Simulation summary

Task: estimate the GGA-PBEsol result for the scandium aluminum nitride ScAlN2 (space group P4/mmm, no. 123) (-1% uniaxial strain along [110]).
Answer: atomic volume 9.9 Å³ per atom

Experiment gives unstrained ZnS (P63mc) a volume of 19.81 Å³/atom (diffraction).
Task: estimate the PET-OMat-S (machine-learned potential) result for wurtzite ZnS (space group P63mc) (+2.25% biaxial strain in the (0001) plane).
Answer: atomic volume 20.9 Å³ per atom

Task: estimate the rigid-ion Morse (force field) result for rock-salt BaO (at 3 GPa).
Answer: atomic volume 19.9 Å³ per atom

In the lab, GeO2 (P42/mnm) shows a volume of 9.22 Å³/atom (diffraction).
Q: What does GGA-PBEsol give for rutile GeO2 (space group P4_2/mnm, no. 136)?
A: The atomic volume is 9.4 Å³ per atom.

Q: What does PET-OMAD-S+D3(BJ) (machine-learned potential) give for the magnesium cadmium sulfide MgCdS2 (space group P3m1, no. 156)?
A: The atomic volume is 23.0 Å³ per atom.

In the lab, unstrained PtAl2 (Fm-3m) shows a volume of 17.20 Å³/atom (diffraction).
Task: estimate the GGA-PBE result for fluorite-type PtAl2 (+2.4% biaxial strain in the (110) plane).
Answer: atomic volume 17.8 Å³ per atom

Task: estimate the GGA-PBEsol result for SbGa3P4 (space group I-42m).
Answer: atomic volume 22.2 Å³ per atom

In the lab, Pt2Si (I4/mmm) at ambient pressure shows a volume of 15.49 Å³/atom (diffraction).
Q: What does optB88-vdW give for tetragonal Pt2Si (at 2.5 GPa)?
A: The atomic volume is 15.7 Å³ per atom.